First-principles data

Measurements on ThGeO4 (I41/amd) find a volume of 14.24 Å³/atom (diffraction). With DFT-HSE06, we obtain for ThGeO4 in I41/amd a V/N of 14.3 Å³ per atom.